Simulation summary

## Ta5NbC6 in P-3m1
PBE results
length of lattice vector a: 3.164 angstrom
unit-cell parameter c: 15.53 angstrom
density: 13.19 g/cm³
mean nearest-neighbor separation: 2.235 angstrom

## Pb3SnRu2O9 in P4/mmm, biaxial ε_∥ = +0.5%, (110) plane
PBEsol results
length of lattice vector a: 3.988 angstrom
unit-cell parameter c: 12.00 angstrom
density: 9.454 g/cm³
mean nearest-neighbor separation: 2.136 angstrom
smallest first-neighbour distance of ruthenium: 1.938 angstrom
maximum first-shell bond length around ruthenium: 1.994 angstrom

## WNb3S8 in P-6m2, +2% biaxial strain in the (0001) plane, other dimensions held
LDA results
remark: doubtful
near-Fermi-level density of states (DOS, window half-width ≈ 0.4 eV): 0.529 states/eV per atom

## rock-salt VN in Fm-3m
MS2 results
average volume per atom: 8.7 Å³/atom
measured: volume = 8.79 Å³/atom (diffraction)

## In2Ga3N5 in C2, ε_[010] = -3%, uniaxial
LDA results
hole effective mass (harmonic mean over directions): 0.192 m_0

## WMoS4, two-dimensional crystal, biaxial strain ε_∥ = -0.75%
PET-OMAD-S (machine-learned potential) results
strain energy per atom: 1.689 meV per atom
mean normal membrane stress (tension positive): -1.274 N/m

## CoNiIn2 in P4/mmm, +2% biaxial strain parallel to (100), zero out-of-plane strain
LDA results
mean nearest-neighbor separation: 2.680 angstrom
smallest first-neighbour distance of cobalt: 2.676 angstrom
maximum first-shell bond length around cobalt: 2.676 angstrom

## SiGe3O8 in C2, ε_[010] = +2%, uniaxial
HSE06 results
calculated direct gap E_g,dir: 5.778 eV

## Fe3CoPd8 in P2/m
LDA results
density: 11.25 g/cm³
mean nearest-neighbor separation: 2.599 angstrom
length of lattice vector a: 5.319 angstrom
lattice parameter b: 3.750 angstrom
unit-cell parameter c: 8.404 angstrom
angle between the a and c axes of the conventional cell: 108.3 deg

## AgYS2 in R-3m
PET-MAD-S 1.6 (machine-learned potential) results
G_H: 19.99 GPa
polycrystalline Young's modulus (Hill): 55.51 GPa
single-crystal elastic constant C11: 146.8 GPa
single-crystal elastic constant C12: 67.95 GPa
single-crystal elastic constant C13: 58.98 GPa
single-crystal elastic constant C33: 97.81 GPa

## orthorhombic lanthanum orthotantalate, biaxial ε_∥ = +1.5%, (001) plane
HSE06@PBE results
calculated band gap: 5.13 eV

## MgSiN2 in P-6m2
LDA results
formation energy per atom: 0.05 eV atom⁻¹